Formula & Space group & Case & experiment & Theory & Remark & Result \\
\hline
PbZnSe$_2$ & R-3m & on the lattice of PbZnS2 & - & GGA-PBE & - & density of states within about 0.2 eV of the Fermi level 0.067 states/eV per atom \\
Al$_2$B$_4$N$_5$P & P3m1 & at 6 GPa & - & r²SCAN+D3(BJ) & - & lattice constant a 2.818 Å; lattice constant c 18.18 Å; density 2.633 g/cm³; mean distance to the nearest neighbour 1.649 Å; shortest distance from Al to its first shell of neighbours 1.646 Å; longest distance from Al to its first shell of neighbours 1.666 Å \\
TiSi & Fm-3m & - & - & PW91 & - & volume 16.6 Å³ per atom \\
Mn$_3$Cu$_3$HgAl$_5$ & P4mm & - & - & GGA-PBE & - & net moment 0.56 μB per atom \\
CuCl & Fm-3m & - & CuCl (F-43m): band gap = 3.4 eV & GFN1-xTB (tight binding) & - & calculated smallest direct gap 1.772 eV \\
As$_2$S$_3$ & C2/m & on the lattice of As2Se3 & - & revPBE+D3(BJ) & doubtful & hole mass (harmonic mean over directions) 0.581 m_e \\
Fe3Pd5 & Pmm2 & - & - & EAM (force field) & - & lowest optical phonon at the zone centre (negative if imaginary) 82.31 cm⁻¹ \\
pyrargyrite Ag3SbS3 & R3c & - & volume = 21.94 Å³/atom (diffraction) & GGA-PBEsol & - & volume 21.3 Å³ per atom \\